DFT results

Ru3ZnSi2 (space group P4/mmm) by hybrid DFT (HSE06) → volume 12.6 Å^3/atom
SnSi2Ge3 (space group Cm) by hybrid DFT (HSE06) → volume 23.6 Å^3/atom
Ag2CaSnCl6 (space group R3) by WC → volume 25.9 Å^3/atom
AlWNbTi (space group I-4m2, No. 119) by SevenNet-0 (machine-learned potential) → volume 16.5 Å^3/atom
SnHfO4 (space group I4_1/amd, No. 141) by DFT (LDA) → volume 12.5 Å^3/atom
half-Heusler MgLiP (space group F-43m, No. 216) by rSCAN → volume 17.9 Å^3/atom
Pt2ZnSi2 (space group C2/m, No. 12) by SOGGA11 → volume 16.3 Å^3/atom
Mo2W5 (space group R-3m) by hybrid DFT (HSE06) → volume 15.7 Å^3/atom
Y3CdN (space group Pmmm, No. 47) by r2SCAN+SOC → volume 22.7 Å^3/atom
Rb2Cs2TeHI (space group Imm2, No. 44) by DFT (r2SCAN) → volume 44.7 Å^3/atom
ordered InP0.4As0.6 (space group Cm, No. 8), under an applied pressure of 6 GPa by GFN1-xTB (tight binding) → volume 25.2 Å^3/atom
Fe4ZnGa3Al4 (space group Imm2) by DFT-PBEsol → volume 12.5 Å^3/atom
AgNiSrSi2 (space group F222, No. 22) by hybrid DFT (HSE06) → volume 18.2 Å^3/atom
NaBC (space group P6_3/mmc, No. 194), biaxial ε_∥ = -3%, (0001) plane by TM → volume 8.8 Å^3/atom
ordered Hf1.5Ti0.5Rh (space group P4mm, No. 99), biaxial ε_∥ = -1.5%, (001) plane by SCAN → volume 17.2 Å^3/atom
Al2SeSCl2 (space group P-1, No. 2) by BEEF-vdW → volume 28.3 Å^3/atom
SnSiGe2 (space group P3m1), at 3 GPa by DFT-PBEsol → volume 23.7 Å^3/atom
SnGe3Si2N8 (space group R-3m) by DFT (r2SCAN) → volume 9.9 Å^3/atom
SnGaKS4 (space group I-4, No. 82) by vdW-DF2 → volume 30.4 Å^3/atom
ReNb2ZrS8 (space group P3m1, No. 156), biaxial ε_∥ = +0.8%, (0001) plane by HSE06+D3(BJ) → volume 18.8 Å^3/atom
ZnPb3STe3 (space group R3m, No. 160) by hybrid DFT (HSE06) (remark: doubtful: this method may have relaxed the cell to another structure than the given one) → volume 30.6 Å^3/atom
NbSnS2Se2 (space group P-3m1) by DFT (LDA) → volume 21.0 Å^3/atom
SnLaMg (space group I4/mmm, No. 139) by DFT-PBEsol → volume 27.9 Å^3/atom
Au5Pt (space group Cmmm, No. 65) by r2SCAN+rVV10 → volume 16.8 Å^3/atom
FeCr3Mo2 (space group R-3m, No. 166), [11-20] axis strained uniaxially by -3% by OFR2 → volume 12.3 Å^3/atom
NiAs-type IrSb, [1-100] axis strained uniaxially by +3.6% by DFT (r2SCAN) → volume 19.7 Å^3/atom
Ag2HgSnS2Se2 (space group Fmm2) by hybrid DFT (HSE06) → volume 26.6 Å^3/atom
Ac2O2Se (space group P-3m1, No. 164) by DFT (r2SCAN) → volume 23.1 Å^3/atom
TaSi2 (space group Cmcm, No. 63) by DFT (r2SCAN) → volume 14.9 Å^3/atom; vs lab value: TaSi2 (P6422): volume = 14.47 Å³/atom (diffraction)
ordered CuS0.5Te0.5 (space group R3m, No. 160) by hybrid DFT (HSE06) → volume 20.8 Å^3/atom
HP1-SiS2, [010] axis strained uniaxially by +1.6% by r2SCAN+D3(BJ) → volume 22.9 Å^3/atom; vs lab value: unstrained SiS2 (I-42d): volume = 21.34 Å³/atom (diffraction)
GeTe2 (space group P3_121, No. 152) by DFT (r2SCAN) → volume 34.7 Å^3/atom